First-principles data

Pt$_5$S$_3$Se$_5$Te$_2$ (space group P3m1, #156) | optB88-vdW | volume 22.2 Å³/atom
K2LiGaF6 (space group Fm-3m) | DFT-HSE06 | calculated band gap 8.96 eV
HfPdGe (space group F$\bar{4}$3m, #216) | SevenNet-0+D3(BJ) (machine-learned potential) | longitudinal speed of sound in a polycrystal 3.950 km/s | transverse speed of sound in a polycrystal 1.308 km/s | elastic Debye temperature 167.2 K
LuRh$_2$PtB (space group P4/mmm, #123) | rev-vdW-DF2 | calculated band gap 0.00 eV
AgCu$_2$Cl$_4$ (space group I$\bar{4}$, #82) | PET-OMat-S (machine-learned potential) | shear modulus (Hill average) 5.33 GPa | Young's modulus (Hill average) 14.07 GPa | elastic constant C11 16.24 GPa | elastic constant C12 10.62 GPa | elastic constant C13 11.64 GPa | elastic constant C33 16.65 GPa
WCo$_2$Al$_3$ (space group P4/mmm, #123) | DFT-PBEsol | lowest optical phonon at the zone centre (negative if imaginary) 99.05 cm⁻¹
Sn$_2$Si$_3$C$_4$Ge (space group R3m, #160), at 6 GPa | DFT-HSE06 | volume 13.8 Å³/atom
Mn$_3$V$_2$O$_8$ (space group P$\bar{1}$, #2), at the lattice parameters of Zn$_3$V$_2$O$_8$ | r2SCAN+rVV10 | calculated band gap 0.47 eV
CuV2O6 (space group P-1) | HSEsol | calculated band gap 3.37 eV
D022 NbAl$_3$, under biaxial strain of -1.6% in the (110) plane | DFT-HSE06 | lowest optical phonon at the zone centre (negative if imaginary) 186.3 cm⁻¹
V$_6$RhNi (space group Pm$\bar{3}$, #200) | DFT-r2SCAN | density 7.503 g/cm³ | mean distance to the nearest neighbour 2.392 Å | lattice constant a 4.694 Å | mean distance from the Rh site to its 12 nearest neighbours 2.631 Å
CuAl$_2$AsS$_2$ (space group I$\bar{4}$m2, #119) | DFT-PBEsol | mean electron mass 0.26 m_e
La$_2$AlSi$_2$ (space group Immm, #71) | DFT-r2SCAN | density of states within about 0.2 eV of the Fermi level 0.665 states/eV per atom
Sn$_2$TiSiO$_6$ (space group R3, #146) | r2SCAN+rVV10 | volume 14.3 Å³/atom
chalcopyrite CuBS$_2$ | DFT (LDA) | volume 13.5 Å³/atom
Cu$_2$CdSiSTeSe$_2$ (space group Cm, #8) | DFT-HSE06 | highest zone-centre vibration of the computed cell 473.6 cm⁻¹ | energy of mixing from Cu2CdSiSTe3 and Cu2CdSiSSe3 in the Cm structure 5.873 meV/atom
FePd$_7$ (space group Fm$\bar{3}$m, #225) | DFT-PBEsol | net moment 0.65 μB/atom
FeCoPt$_2$ (space group P4/mmm, #123) | DFT-r2SCAN | volume 13.7 Å³/atom
BaZnGeSi$_2$ (space group I$\bar{4}$m2, #119) | DFT (LDA) (remark: doubtful: it includes the strain energy of another functional's geometry) | energy of formation -0.26 eV/atom
HfSn2GeO8 (space group Cmmm) | SCAN+rVV10 (remark: doubtful: it includes the strain energy of another functional's geometry) | energy of formation -2.38 eV/atom
β-HfMo$_2$O$_8$ | DD-r2SCANH+SOC | calculated smallest direct gap 5.416 eV
NiIn$_2$ (space group Fm$\bar{3}$m, #225), under biaxial strain of +1% in the (001) plane | DFT-r2SCAN (remark: without LO-TO splitting) | top optical phonon 173 cm-1
Nb2PbC (space group P63/mmc), on the lattice of Nb2GaC | DFT-r2SCAN | density of states within about 0.2 eV of the Fermi level 0.386 states/eV per atom
In$_3$Al$_2$P$_5$ (space group Imm2, #44) | DFT (LDA) | calculated smallest direct gap 1.201 eV; vs observed: In3Al2P5 (alloy, P63mc): band gap = 2.23 eV (nanostructure, 300 K, photoluminescence)
Zn2SeTe (space group I-42d) | DFT-r2SCAN | hole mass (harmonic mean over directions) 0.298 m_e
LuRuSn (space group P4/nmm) | HSE12s | volume 21.9 Å³/atom
MgIn2ZrN4 (space group I-42m) | MACE-MPA-0 (machine-learned potential) | energy of formation -0.58 eV/atom
Ca2MgAsSb (space group Cmc21) | DFT (LDA) | calculated smallest direct gap 1.106 eV
MnPdO$_4$ (space group P$\bar{1}$, #2) | PBEsol+SOC | largest spin moment on one atom 2.676 μB | largest orbital moment on one atom, in size 0.016 μB
Sr$_2$ScSbO$_6$ (space group C2/m, #12) | MACE-MPA-0 (machine-learned potential) | bulk modulus 143 GPa
In$_3$PAsSb (space group C222$_1$, #20) | PET-OMAD-S (machine-learned potential) | shear modulus (Hill average) 24.03 GPa | Young's modulus (Hill average) 62.53 GPa | Poisson's ratio (Hill average) 0.301 | Vickers hardness (empirical estimate) 3.629 GPa | longitudinal speed of sound in a polycrystal 3.940 km/s | transverse speed of sound in a polycrystal 2.103 km/s
Ga$_4$C$_3$ (space group R$\bar{3}$m, #166), (0001) biaxial strain, ε$_∥$ = +1.6%, ε$_⊥$ = 0 | DFT-HSE06 | calculated band gap 1.12 eV